First-principles data

[PET-OMat-S (machine-learned potential)] Ta3RhCo4Ir4 (P2/m, #10) (remark: without LO-TO splitting): maximum zone-center phonon frequency (no LO-TO splitting) = 239 cm⁻¹
[PET-OMAD-S (machine-learned potential)] YTiNbIr2 (I-4m2, #119) (remark: without LO-TO splitting): maximum zone-center phonon frequency (no LO-TO splitting) = 285 cm⁻¹
[LAK] Pt5CuP (P4/mmm, #123): theoretical energy gap = 0.00 eV
[rev-vdW-DF2] TeO3 (P-421c), at 2 GPa: theoretical energy gap = 0.21 eV; vs expt.: TeO3 (R-3c) at ambient pressure: band gap 3.1 eV (reanalysis of a published diffuse reflectance spectrum)
[LDA] Pt6CuSb (P4/mmm), P4/mmm order with 67% unlike pairs (remark: doubtful): density of states within about 0.4 eV of the Fermi energy = 0.748 states/eV per atom
[HSE06+D3(BJ)] C16H11IO (P1, #1), under an applied pressure of 1 GPa: theoretical energy gap = 2.79 eV
[r2SCAN] Zr7C3N4 (R-3m, #166), uniaxial strain ε = -1.5% along [11-20]: theoretical energy gap = 0.00 eV
[r2SCAN] PdAg2CuSn2 (Immm, #71), keeping the NiAg2CuSn2 lattice: density of states within about 0.2 eV of the Fermi energy = 0.350 states/eV per atom